{"compound": "γ-cesium lead iodide", "space_group": "Pnma", "system": "-2.4% uniaxial strain along [100]", "method": "DFT-r2SCAN", "total energy per atom referenced to zero strain [meV per atom]": 0.847, "applied uniaxial stress (σ > 0 for tension) [GPa]": -0.251}
{"compound": "SrCa₂Ga₄", "space_group": "Immm", "method": "DFT-HSE06", "volume [Å³/atom]": 26.6}
{"compound": "CsCl-type barium telluride", "system": "-1.5% biaxial strain in the (001) plane", "method": "PET-OMAD-S (machine-learned potential)", "volume [Å³/atom]": 35.5, "experimental value": "unstrained BaTe (Fm-3m): volume = 42.62 Å³/atom (diffraction)"}
{"compound": "TaAlPt₄", "space_group": "F4̄3m", "method": "HISS", "min. optical phonon freq. at Γ (imag. as negative) [cm-1]": -111.5}
{"compound": "Y2Zr3Zn2", "space_group": "R3m", "system": "on the lattice of La2Zr3Zn2", "method": "r2SCAN+SOC", "remark": "doubtful: the average over energy may be far from the value at the Fermi level itself, and can even change the other way", "N(E) within ~0.2 eV of EF [states/eV per atom]": 0.636}
{"compound": "Zn₂HfSiO₆", "space_group": "R3", "method": "DFT-PBEsol", "calculated min. direct gap [eV]": 3.443}
{"compound": "KBa2AsO5", "space_group": "Immm", "method": "SevenNet-l3i5 (machine-learned potential)", "remark": "without LO-TO splitting", "ω_max(Γ) [cm-1]": 590}
{"compound": "Ta₂Mo₃", "space_group": "R3̄m", "system": "on the lattice of V2Mo3", "method": "WC", "N(E) within ~0.2 eV of EF [states/eV per atom]": 0.489}